How well do first-principles methods describe Sr2InNbO6 (P21/c)?

Volume
- calculated, revPBE: 14.05 Å³/atom
- calculated, PBE0: 13.33 Å³/atom
- calculated, DFT-PBEsol: 13.28 Å³/atom
- calculated, BLYP: 14.19 Å³/atom
- calculated, r²SCANh: 13.32 Å³/atom
- calculated, r²SCAN+D4: 13.35 Å³/atom
- calculated, hybrid DFT (HSE06): 13.34 Å³/atom
- calculated, DFT-PBE: 13.77 Å³/atom
- calculated, RPBE: 14.16 Å³/atom
- calculated, HSEsol: 13.02 Å³/atom
- calculated, DFT (LDA): 12.9 Å³/atom
- calculated, r²SCAN+D3: 13.31 Å³/atom
- calculated, DFT (r2SCAN): 13.43 Å³/atom
- calculated, r²SCAN0: 13.18 Å³/atom
- measured: 13.36 Å³/atom (diffraction)
- measured: 13.35 Å³/atom (diffraction)